First-principles data

Task: estimate the PET-OMat-S (machine-learned potential) result for IrCoNbSi2 in I-4m2, no. 119.
Answer: B0 203 GPa

Q: What does B3LYP give for InLa2NaTe4 in P2/m, no. 10 (remark: without LO-TO splitting)?
A: The ω_max(Γ) is 141 cm⁻¹.

Task: estimate the PBEsol result for Ga4SeSTe4 in P1, no. 1.
Answer: enthalpy of formation -0.4 eV atom⁻¹

Task: estimate the optPBE-vdW result for MgCo in Pm-3m, no. 221.
Answer: cell volume per atom 14 A^3/atom
Experimentally, MgCo (Fd-3m) has a volume of 15.57 Å³/atom (diffraction).

Task: estimate the vdW-DF3-opt2 result for GaCuNiRh in F-43m, no. 216.
Answer: density of states N(E) averaged over approximately EF ± 0.2 eV 0.342 states/eV per atom and mean Fermi speed 5.123 10⁵ m/s

Q: What does PBEsol give for Bi3Cd2Mg2K in R-3m, no. 166 (remark: without LO-TO splitting)?
A: The ω_max(Γ) is 261 cm⁻¹.

Task: estimate the HSE06 result for Al2In3SbTe6 in C2/m, no. 12.
Answer: enthalpy of formation -0.3 eV atom⁻¹

Task: estimate the HISS result for Ag2BaSiSe4 in I-42m, no. 121 ((001)-plane biaxial strain: +1.5%).
Answer: cell volume per atom 27 A^3/atom

Task: estimate the PBEsol result for SrAl2O4 in Pnma.
Answer: static εr 13

Q: What does PBEsol give for Zn5TiSb in P4/mmm, no. 123?
A: The intrinsic resistivity at 300 K is 25 uOhm cm.

Q: What does PBEsol+U give for Mg2HgZnTeS3 in Cm?
A: The cell volume per atom is 24 A^3/atom.

Q: What does TM give for Ce2Rh in R-3m?
A: The cell volume per atom is 23 A^3/atom.